{"formula": "zirconium orthosilicate(110) surface", "sg": "I4_1/amd", "case": "9.4 Å thick film", "xc": "PBE0@PBE", "CBM depth below vacuum [eV]": 2.34}
{"formula": "Cd4H5F3", "sg": "P-43m", "xc": "PET-MAD-S 1.6 (machine-learned potential)", "V/N [A^3/atom]": 11.9}
{"formula": "zinc-blende GaP", "sg": "F-43m", "lab value": "band gap 2.24 eV (sphalerite, 298 K)", "xc": "GW (G0W0 from PBE)", "calculated VBM–CBM gap [eV]": 2.08}
{"formula": "GaAl3N3P", "sg": "P3m1", "case": "point defect V_N^0 (next to 1 Al and 3 Ga), 32-atom supercell, elemental reference states", "xc": "PBE+D3(BJ)", "remark": "doubtful: it includes the strain energy of another functional's geometry", "E_f [eV]": 2.95}
{"formula": "PbHgTe2", "sg": "P3m1", "case": "sheet, 3-layer", "xc": "DFT (LDA)", "remark": "doubtful", "vacuum work function [eV]": 5.10}
{"formula": "GeSc2Se2Te2(010) surface", "sg": "Imm2", "case": "8.5 Å thick film", "xc": "HSEsol", "calculated VBM–CBM gap [eV]": 1.27}
{"formula": "B20 manganese monosilicide", "sg": "P2_13", "lab value": "saturation moment per atom 0.2 μB (magnetization measurement)", "xc": "DFT (LDA)", "net spin moment [μB per atom]": 0.51}
{"formula": "VFeCoSi", "sg": "F-43m", "xc": "DFT-PBEsol", "remark": "doubtful: it includes the strain energy of another functional's geometry", "ΔH_f [eV atom⁻¹]": -0.52}
{"formula": "ThBiSe(100) surface", "sg": "P4/nmm", "case": "10.8 Å thick film", "xc": "DFT-r2SCAN", "surface energy σ [J/m2]": 0.52}
{"formula": "HfSnMoS6", "case": "sheet", "xc": "PET-OMAD-S (machine-learned potential)", "highest zone-center phonon frequency of the computed cell [1/cm]": 330.1}
{"formula": "MoSeTe", "sg": "P-6m2", "case": "point defect Sb_Te, 1-in-8 replacement", "xc": "rVV10", "substitutional energy [eV]": 0.99}
{"formula": "FeCoPt(11-20) surface", "sg": "P3m1", "case": "6.6 Å thick film", "xc": "EAM (force field)", "surface energy σ [J/m2]": 2.54}
{"formula": "indium(III) phosphide(110) surface", "case": "8.4 Å thick film", "lab value": "ionisation energy 5.69 eV ((110) face, photoelectric threshold)", "xc": "DFT-PBE", "IP [eV]": 5.24}
{"formula": "Y2ScGaN4(010) surface", "sg": "Cm", "case": "8.1 Å thick film", "xc": "DFT-PBEsol", "CBM depth below vacuum [eV]": 2.83}
{"formula": "ScAlO3", "sg": "Cm", "xc": "DFT-PBEsol", "remark": "doubtful", "m_h* (harmonic average over directions) [m₀]": 2.546}
{"formula": "In4AlN2Sb3", "sg": "R3m", "xc": "DFT-PBE", "remark": "doubtful", "density of electronic states g(E) within roughly 0.2 eV on either side of the Fermi level [states/eV per atom]": 0.217}